Calculated properties

Within N12-SX, L10 FeNi in P4/mmm is found to have a theoretical energy gap of 0.0 eV. keatite (silicon(IV) oxide) in P4$_3$2$_1$2 (-4.5% uniaxial strain parallel to [110]) was studied in non-SCC DFTB (tight binding), where its volume per atom equals 14 A^3/atom. Measurements on unstrained SiO2 (P41212) find a volume of 13.34 Å³/atom (diffraction). Within r2SCAN meta-GGA, Si5C2Sn3 in Cm (+2% uniaxial strain along [010], other dimensions held) is found to have an electronic DOS in a window of about ±0.2 eV centered on the Fermi energy of 0.205 states/eV per atom. AsSb$_2$Te$_4$ in R-3m was studied in rVV10, where its electronic DOS in a window of about ±0.2 eV centered on the Fermi energy equals 0.569 states/eV per atom, its G$_{Hill}$ equals 6.49 GPa, its polycrystalline Young's modulus (Hill) equals 18.44 GPa, its elastic tensor component C$_{11}$ equals 51.72 GPa, its elastic tensor component C$_{12}$ equals 45.73 GPa and its elastic tensor component C$_{13}$ equals 28.46 GPa. Within r2SCAN meta-GGA, HfBa$_2$Se$_4$ in I4/mmm is found to have an E$_f$ of -2.0 eV/atom. Zn$_2$Au$_2$Ba$_3$P$_4$ in P-3m1 (under 2 GPa pressure) was studied in DFT-LDA, where its electronic DOS in a window of about ±0.4 eV centered on the Fermi energy equals 0.159 states/eV per atom. Within HSE06+D3, C14H4Br10 in P-1 (at 2 GPa) is found to have a longest H–neighbour distance in the first coordination sphere of 1.090 angstrom and a relative volume variation of -13.91 %. Within MACE-MPA-0 (machine-learned potential), Al$_4$NP$_2$As in P3m1 is found to have a lowest ω$_{opt}$(Γ) (< 0 if imaginary) of 42.84 cm-1. Within AM05, ordered Si$_{0.125}$Ge$_{0.875}$ in P-4m2 (-3% uniaxial strain parallel to [001]) (remark: doubtful: the gap is so narrow that the bands may be crossed or inverted) is found to have a theoretical energy gap of 0.0 eV. CO$_2$ (carbon dioxide) in P4$_2$/mnm (under 1 GPa pressure) was studied in PBEsol+D3(BJ)-ATM, where its volume per atom equals 13 A^3/atom. Experimentally, CO2 (Pa-3) at ambient pressure has a volume of 14.82 Å³/atom (150 K, diffraction). In$_2$Si$_2$O$_7$ (indium pyrosilicate) in Fd-3m (+1% (001) biaxial strain) was studied in MACE-MPA-0+D3(BJ) (machine-learned potential), where its volume per atom equals 10 A^3/atom. In the lab, unstrained In2Si2O7 (C2/m) shows a volume of 11.89 Å³/atom (300 K, diffraction). Within r2SCAN meta-GGA, beta-beryllium monoxide (-1% uniaxial strain parallel to [100]) is found to have a directionally averaged hole effective mass (harmonic mean) of 1.224 m₀, an energy difference ΔE with respect to the unstrained lattice of 0.700 meV atom⁻¹ and an axial stress under uniaxial loading (tensile positive) of -2.803 GPa.